monoclinic Ti₃SiO₈ (space group C2/m) by PBEsol => shortest O–X distance (X in the first shell) 1.788 Å, maximum first-shell bond length around oxygen 1.979 Å
monoclinic ZrHf₃Se₈ (space group C2/m), -1.6% (100) biaxial strain by PBE+D3(BJ) => mean atomic volume 23.6 A^3/atom
hexagonal MnNa₆Te₄ (space group P6₃mc), in the ferromagnetic phase by PBEsol => magnetization M 0.45 μB/atom
Pt2AgCu5 (space group Cmmm), -0.75% biaxial strain in the (010) plane by PBE => strain energy Es 0.592 meV atom⁻¹, average in-plane stress (tensile positive) -0.875 GPa
B1 zirconium mononitride, (001) biaxial strain, ε∥ = +3%, ε⊥ = 0 by PET-MAD-S 1.6 (machine-learned potential) => lowest optical-branch frequency at the BZ center (negative for an imaginary mode) 399.5 cm^-1
hexagonal HfSiC₂ (space group P6₃mc) by PBE => directional harmonic mean hole mass ⟨1/mh*⟩⁻¹ 1.112 m_e
wurtzite gallium(III) nitride (space group P6₃mc), at 16 gigapascals by PET-MAD-S 1.6 (machine-learned potential) => mean atomic volume 10.6 A^3/atom; vs expt.: GaN (P63mc) at ambient pressure: volume 11.52 Å³/atom (diffraction)
α-SnSe (space group Pnma), -2.4% biaxial strain in the (100) plane, other dimensions held by rev-vdW-DF2 => lowest optical-branch frequency at the BZ center (negative for an imaginary mode) 28.52 cm^-1
HfNb2N3 (space group P-3m1) by LDA => density of electronic states g(E) within roughly 0.2 eV on either side of the Fermi level 0.423 states/eV per atom
B20 ruthenium monosilicide by r2SCAN (remark: without LO-TO splitting) => highest-frequency Γ mode without LO–TO splitting 447 cm^-1
cubic SnNi₂Pt (space group Fm3̄m) by SevenNet-l3i5 (machine-learned potential) (remark: without LO-TO splitting) => highest-frequency Γ mode without LO–TO splitting 192 cm^-1
cotunnite-type SrH2 (space group Pnma) by PBE0@PBE => calculated smallest valence-to-conduction band gap at the same k-point 5.673 eV
Sn₂STe, two-dimensional structure, in-plane εxx = εyy = +4% by HSE06@PBE => calculated bandgap 1.10 eV
trigonal HgLiB₂C₂ (space group P3̄m1) by PBE => density of electronic states g(E) within roughly 0.2 eV on either side of the Fermi level 0.234 states/eV per atom
monoclinic Al₂Cu₂Se₃Te (space group C2) by PBE => unit-cell parameter a 12.71 Å, b-axis lattice constant 5.766 Å, lattice parameter c 5.773 Å, density 4.777 g/cc, average nearest-neighbor distance 2.460 Å, β (conventional cell) 116.3 deg
orthorhombic Sn₂GeC (space group Pmm2) by PBEsol => density of electronic states g(E) within roughly 0.2 eV on either side of the Fermi level 0.301 states/eV per atom, mean magnitude of the group velocity on the Fermi surface 7.353 10⁵ m/s
trigonal Mo₃ZrSe₅Te₃ (space group P3m1) by LDA => mean atomic volume 22.1 A^3/atom
tetragonal hafnium titanate (HfTiO₄) (space group I4̄m2) by r2SCAN => calculated smallest valence-to-conduction band gap at the same k-point 2.965 eV
orthorhombic VTiO₄ (space group Cmmm), uniaxially strained by -3% along [001] by PBE => magnetization M 0.17 μB/atom
orthorhombic iron(II) selenate (FeSeO₄) (space group Cmcm) by PBE+U => unit-cell parameter a 5.594 Å, b-axis lattice constant 8.440 Å, lattice parameter c 6.764 Å
Ti3Ru5 (space group Im-3m) by PBEsol => mean atomic volume 14.0 A^3/atom
trigonal sodium cobalt oxide (NaCoO₂) (space group P3̄m1) by PBE => mean atomic volume 9.9 A^3/atom
hexagonal PbCdPF (space group P6̄m2) by LDA => mean atomic volume 25.2 A^3/atom
orthorhombic CrCuBa₄O₆ (space group Cmcm) by r2SCAN => maximum site-projected spin moment 2.750 μ_B